{"compound": "cubic BaZrSe3", "space_group": "Pm-3m", "method": "r2SCAN meta-GGA", "remark": "doubtful", "lowest optical phonon at the zone centre (negative if imaginary) [cm⁻¹]": -40.78, "mean electronic relative permittivity": 10.73, "long-wavelength refractive index (mean over directions)": 3.276}
{"compound": "orthorhombic Sr2MgSb2", "space_group": "Cmc21", "method": "PET-OMat-S (machine-learned potential)", "bulk modulus [GPa]": 31}
{"compound": "tetragonal Ca6AgAuSn4", "space_group": "I4/mmm", "method": "DFT (PBEsol)", "formation energy [eV/atom]": -0.6}
{"compound": "Cr3Si-type Nb3Si", "system": "-0.5% axial strain in the [110] direction", "method": "HSE06 hybrid DFT", "calculated band gap [eV]": 0.0, "expt.": "unstrained Nb3Si (Pm-3n): band gap 0 eV (a metal, no gap)"}
{"compound": "rhombohedral ordered Mg0.4Hg0.4Zn0.2S", "space_group": "R3m", "system": "(11-20) in-plane biaxial strain of -2.25%", "method": "DFT (PBEsol)", "remark": "without LO-TO splitting", "highest zone-center phonon frequency [cm-1]": 393}
{"compound": "tetragonal Y3Sc2InN6", "space_group": "P4/mmm", "method": "HSE06 hybrid DFT", "calculated band gap [eV]": 1.2}
{"compound": "TaZr2", "space_group": "P6/mmm", "method": "SevenNet-0 (machine-learned potential)", "remark": "without LO-TO splitting", "highest zone-center phonon frequency [cm-1]": 155}
{"compound": "Re3Ag", "space_group": "Cmmm", "method": "DFT-LDA", "volume [Å³/atom]": 15}
{"compound": "orthorhombic HfGaAl", "space_group": "Imma", "method": "r2SCAN meta-GGA", "formation energy [eV/atom]": -0.5}
{"compound": "tetragonal WPtGe", "space_group": "P4/nmm", "method": "DFT (PBEsol)", "density of states within about 0.2 eV of the Fermi level [states/eV per atom]": 0.646, "shear modulus (Hill average) [GPa]": 57.31, "Young's modulus (Hill average) [GPa]": 154.0, "elastic constant C11 [GPa]": 321.5, "elastic constant C12 [GPa]": 110.4, "elastic constant C13 [GPa]": 109.0}
{"compound": "tetragonal Cs2CaMgP2", "space_group": "P-4m2", "method": "mTASK", "calculated band gap [eV]": 3.5}
{"compound": "hexagonal BaRh3B2", "space_group": "P6/mmm", "system": "(0001) in-plane biaxial strain of -2%", "method": "r2SCAN meta-GGA", "density of states within about 0.2 eV of the Fermi level [states/eV per atom]": 0.372, "energy relative to the unstrained cell [meV/atom]": 14.47, "mean in-plane stress, positive in tension [GPa]": -8.262}
{"compound": "cubic Na4AuCl3", "space_group": "Pm-3m", "method": "DFT (PBEsol)", "lowest optical phonon at the zone centre (negative if imaginary) [cm⁻¹]": 35.36, "mean electronic relative permittivity": 3.195, "mean lattice thermal conductivity at 300 K [W/(m K)]": 1.615, "mean lattice thermal conductivity at 300 K with a single isotope of each element [W/(m K)]": 1.617, "long-wavelength refractive index (mean over directions)": 1.788, "birefringence (extraordinary less ordinary index)": 0.000}
{"compound": "orthorhombic NH4At", "space_group": "Imm2", "system": "(001) in-plane biaxial strain of -2%", "method": "HSE06 hybrid DFT", "calculated smallest direct gap [eV]": 3.923}
{"compound": "orthorhombic ordered AlAs0.5Sb0.5", "space_group": "Pmn21", "method": "PET-MAD-S 1.6 (machine-learned potential)", "lowest optical phonon at the zone centre (negative if imaginary) [cm⁻¹]": 62.29, "mean lattice thermal conductivity at 300 K [W/(m K)]": 33.16, "mean lattice thermal conductivity at 300 K with a single isotope of each element [W/(m K)]": 33.73}
{"compound": "hexagonal SrCdOSe", "space_group": "P63mc", "system": "using the BaCdOSe cell parameters", "method": "AM05", "calculated smallest direct gap [eV]": 1.292}
{"compound": "tetragonal CdTl2Cl2", "space_group": "I4/mmm", "method": "DFT (PBEsol)", "formation energy [eV/atom]": -0.5}
{"compound": "CaAg2", "space_group": "Imma", "system": "-1.5% biaxial strain in the (010) plane", "method": "DFT (PBEsol)", "lowest optical phonon at the zone centre (negative if imaginary) [cm⁻¹]": 52.74}
{"compound": "tetragonal In2GaP3", "space_group": "I-4m2", "system": "at p = 1 GPa", "method": "PBEsol0", "calculated band gap [eV]": 2.2}
{"compound": "rhombohedral Ti2GaN", "space_group": "R-3m", "system": "[1-100], [0001] shear strain component = +1.5%", "method": "r2SCAN meta-GGA", "mean distance to the nearest neighbour [Å]": 2.243, "shortest distance from N to its first shell of neighbours [Å]": 2.073, "longest distance from N to its first shell of neighbours [Å]": 2.082}
{"compound": "tetragonal LuTa2Ru3", "space_group": "P4/mmm", "method": "DFT (PBEsol)", "bulk modulus [GPa]": 208}
{"compound": "trigonal Sn3Ge4C", "space_group": "P3m1", "system": "at p = 6 GPa", "method": "r2SCAN+D3(BJ)", "volume [Å³/atom]": 22}
{"compound": "rhombohedral BaTa2As2O11", "space_group": "R-3m", "method": "r2SCAN+D3(BJ)", "mean electron effective mass [m_e]": 0.70}
{"compound": "corundum-type In2O3", "space_group": "R-3c", "system": "(11-20) in-plane biaxial strain of -1.5%", "method": "r2SCAN meta-GGA", "remark": "without LO-TO splitting", "highest zone-center phonon frequency [cm-1]": 625, "expt.": "In2O3 (R-3c): highest zone-centre phonon 590 cm⁻¹ (the highest Raman-active mode, of Eg symmetry, at room temperature, by Raman scattering, on a powder)"}
{"compound": "monoclinic La2Fe2Al2C", "space_group": "C2/m", "method": "r2SCAN meta-GGA", "lowest optical phonon at the zone centre (negative if imaginary) [cm⁻¹]": 104.1}
{"compound": "monoclinic Sc3HfZr2Ni6", "space_group": "C2/m", "system": "(001) in-plane biaxial strain of -1%", "method": "PET-MAD-S 1.6 (machine-learned potential)", "energy relative to the unstrained cell [meV/atom]": 1.080, "mean in-plane stress, positive in tension [GPa]": -1.121}
{"compound": "tetragonal ScHf2Pt3", "space_group": "P4/mmm", "method": "r2SCAN meta-GGA", "density [g/cm³]": 14.99, "mean distance to the nearest neighbour [Å]": 2.840, "lattice constant a [Å]": 3.317, "lattice constant c [Å]": 9.940, "mean distance from the Pt site to its 14 nearest neighbours [Å]": 3.062}
{"compound": "tetragonal Al2SnSe", "space_group": "I-42d", "method": "PET-OMat-S (machine-learned potential)", "shear modulus (Hill average) [GPa]": 23.97, "Young's modulus (Hill average) [GPa]": 61.02, "elastic constant C11 [GPa]": 65.26, "elastic constant C12 [GPa]": 37.88, "elastic constant C13 [GPa]": 31.80, "elastic constant C33 [GPa]": 69.12}
{"compound": "Pb2Cd2S3Se", "space_group": "R-3m", "system": "+3.6% shear strain between [1-100] and [0001]", "method": "DSH+SOC", "calculated smallest direct gap [eV]": 1.070}
{"compound": "SnCO2Cl", "space_group": "C2/m", "method": "r2SCAN meta-GGA", "lowest optical phonon at the zone centre (negative if imaginary) [cm⁻¹]": 40.36, "mean electronic relative permittivity": 3.679, "long-wavelength refractive index (mean over directions)": 1.918}
{"compound": "trigonal TaNbVN3", "space_group": "P3", "method": "SCAN+rVV10", "remark": "doubtful: it includes the strain energy of another functional's geometry", "formation energy [eV/atom]": -1.3}
{"compound": "BaMgOS", "space_group": "P63mc", "method": "r2SCAN meta-GGA", "lowest optical phonon at the zone centre (negative if imaginary) [cm⁻¹]": 52.28, "mean electronic relative permittivity": 3.776, "long-wavelength refractive index (mean over directions)": 1.943, "birefringence (extraordinary less ordinary index)": -0.083}